crystal  symmetry  system  functional  remark  result  measured
wurtzite CdO  P63mc  -  PBEsol  without LO-TO splitting  highest phonon wavenumber at q = 0 (without LO–TO splitting) 436 cm^-1  CdO (rocksalt, Fm-3m): highest zone-centre phonon = 262 cm⁻¹ (infrared measurements)
CdPbSe2  R-3m  +1.5% biaxial strain in the (0001) plane  r2SCAN  -  average electron effective mass 0.19 m_0  -
Pd2Os2GdB4  P4_2  -  PBE+U  -  maximum spin magnetic moment on a single atom 6.890 Bohr magnetons  -
Mo7TaN8  P3m1  -  PET-OMat-S (machine-learned potential)  without LO-TO splitting  highest phonon wavenumber at q = 0 (without LO–TO splitting) 601 cm^-1  -